Simulation summary

[r2SCAN+D3(BJ)] RuO4 (ruthenium tetroxide) (space group C2/c), +0.8% uniaxial strain along [001]: volume per atom = 15 Å³/atom
[SevenNet-l3i5 (machine-learned potential)] Pb6SSe5 (space group C2/m), at 2 GPa: volume per atom = 28 Å³/atom
[DFT-PBEsol] RbTlMg2F6 (space group P4/mmm) (remark: doubtful): me* = 0.67 m_0
[DFT (LDA)] hexagonal copper(II) selenide: volume per atom = 19 Å³/atom [measured: volume 19.31 Å³/atom (diffraction)]
[DFT (r2SCAN)] IrSi (iridium monosilicide) (space group Pm-3m) (remark: doubtful: it includes the strain energy of another functional's geometry): formation energy = -0.2 eV per atom [measured: IrSi (Pnma): formation enthalpy -134 kJ/mol (298 K)]
[DFT-PBEsol] Sc3InN4 (space group R-3m), -3% biaxial strain in the (0001) plane (remark: doubtful): strain energy Es = 32.95 meV per atom
[DFT-PBE] MoV3O8 (space group Cm), at 6 GPa: mean density of states in a window of roughly ±0.4 eV centred on EF = 0.423 states/eV per atom
[WC] HgS (mercury sulfide) (space group P63mc), +1.5% biaxial strain in the (0001) plane: wavenumber of the lowest-lying optical phonon at the Brillouin zone centre (negative if imaginary) = 20.36 1/cm
[Stillinger-Weber (force field)] Cd2Zn2S3Te (space group P3m1): single-crystal elastic constant C44 = 26.86 GPa, polycrystalline Poisson's ratio ν (Hill average) = 0.334, longitudinal sound speed in the polycrystalline material = 5.030 km/s, shear sound speed (polycrystalline) = 2.513 km/s, Debye temperature from elastic wave velocities = 290.8 K
[DFT (r2SCAN)] ZrNbC2 (space group P4/mmm) (remark: doubtful: it includes the strain energy of another functional's geometry): formation energy = -0.9 eV per atom
[DFT-PBE] AlGaAs2 (space group P-4m2), on the lattice of AlGaP2: wavenumber of the lowest-lying optical phonon at the Brillouin zone centre (negative if imaginary) = 61.93 1/cm, direction-averaged optical dielectric constant = 10.43, polarization-averaged long-wavelength refractive index = 3.229
[PBE+D4] CdZnO2 (space group R3m), -1% biaxial strain in the (11-20) plane (remark: without LO-TO splitting): ω_max(Γ) = 538 1/cm